First-principles data

Q: What does MACE-MPA-0 (machine-learned potential) give for Al₆Ni₃Pt (space group #156)?
A: The atomic volume is 14.5 Å3/atom.

Q: What does MS0 give for Al₂S₂Te (space group #109)?
A: The atomic volume is 26.1 Å3/atom.

Task: estimate the BEEF-vdW result for In₂CoZrHf₅ (space group #38).
Answer: atomic volume 21.1 Å3/atom

Q: What does MACE-MPA-0 (machine-learned potential) give for InAl₂Fe₃Co₆ (space group #71)?
A: The atomic volume is 12.2 Å3/atom.

Q: What does DFT-PBEsol give for Sc₂SbTe (space group #166)?
A: The atomic volume is 24.5 Å3/atom.

Q: What does EAM (force field) give for MoCo4 (space group C2/m)?
A: The atomic volume is 12.1 Å3/atom.

Task: estimate the DFT-PBEsol result for AlMgSbTe (space group #8).
Answer: atomic volume 31.3 Å3/atom

Q: What does DFT (r2SCAN) give for MoTi₅Si₂ (space group #115)?
A: The atomic volume is 15.2 Å3/atom.

Task: estimate the MACE-MPA-0 (machine-learned potential) result for AlLa₄SbS₂ (space group #10).
Answer: atomic volume 29.6 Å3/atom

Task: estimate the DFT-PBEsol result for Fe2PtCo5Ni (space group Cm).
Answer: atomic volume 11.2 Å3/atom

Q: What does DFT (r2SCAN) give for Zn₂AgBO₄ (space group #121)?
A: The atomic volume is 10.4 Å3/atom.

Q: What does PET-OMat-S (machine-learned potential) give for PdPt₂Fe₃ (space group #123)?
A: The atomic volume is 13.1 Å3/atom.

Q: What does MEAM (force field) give for Pd₅Mo (space group #65)?
A: The atomic volume is 14.8 Å3/atom.

Task: estimate the PET-OMat-S (machine-learned potential) result for Ta5Nb2Ni6 (space group R-3m).
Answer: atomic volume 14.5 Å3/atom

Task: estimate the PET-OMat-S (machine-learned potential) result for RuFe₂B₃ (space group #155).
Answer: atomic volume 8.8 Å3/atom

Q: What does DFT (r2SCAN) give for Sn₂PbInTi₈ (space group #44)?
A: The atomic volume is 18.4 Å3/atom.

Task: estimate the LAK result for Ir₄CrV₃Ti₈ (space group #221) (remark: doubtful).
Answer: atomic volume 15.4 Å3/atom

Q: What does rVV10 give for Sn₃TiS₃Se₅ (space group #6)?
A: The atomic volume is 25.0 Å3/atom.

Task: estimate the DFT-PBEsol result for Hg₂SiGeO₆ (space group #148).
Answer: atomic volume 10.2 Å3/atom

Q: What does r2SCAN+rVV10 give for ordered Ge₀.₄Si₀.₆C (space group #44)?
A: The atomic volume is 12.3 Å3/atom.

Q: What does PET-OMat-S (machine-learned potential) give for Ni₅FeP (space group #123)?
A: The atomic volume is 11.4 Å3/atom.

Q: What does DFT (r2SCAN) give for A15 SnV₃?
A: The atomic volume is 15.0 Å3/atom.
Measurements on it find a volume of 15.35 Å³/atom (diffraction).

Q: What does hybrid DFT (HSE06) give for Be2Si2NAs3 (space group C2)?
A: The atomic volume is 15.4 Å3/atom.

Task: estimate the DFT (r2SCAN) result for Rh₂NiCr (space group #123) (remark: doubtful).
Answer: atomic volume 12.9 Å3/atom

Task: estimate the r2SCAN+D4 result for Ag3Hg2In3Te4Se4 (space group P2).
Answer: atomic volume 30.9 Å3/atom

Q: What does PET-MAD-S 1.6 (machine-learned potential) give for ordered MgSe₀.₂₅Te₀.₇₅ (space group #160)?
A: The atomic volume is 31.8 Å3/atom.

Task: estimate the DFT (r2SCAN) result for In₂CuAgTe₃S (space group #8).
Answer: atomic volume 29.5 Å3/atom

Q: What does rMS-RPBEl give for Bi₃Sn₄In₄Sb (space group #215)?
A: The atomic volume is 33.1 Å3/atom.

Q: What does DFT-PBEsol give for HoLiSe₂ (space group #166)?
A: The atomic volume is 22.0 Å3/atom.

Task: estimate the optPBE-vdW result for Rh₂IrVY₂ (space group #12).
Answer: atomic volume 18.0 Å3/atom

Task: estimate the PET-OMat-S (machine-learned potential) result for TiCoSi (space group P21/m).
Answer: atomic volume 13.0 Å3/atom

Q: What does hybrid DFT (HSE06) give for YInO3 (space group Pnma)?
A: The atomic volume is 12.9 Å3/atom.
Experimentally, YInO3 (P63cm) has a volume of 13.86 Å³/atom (diffraction).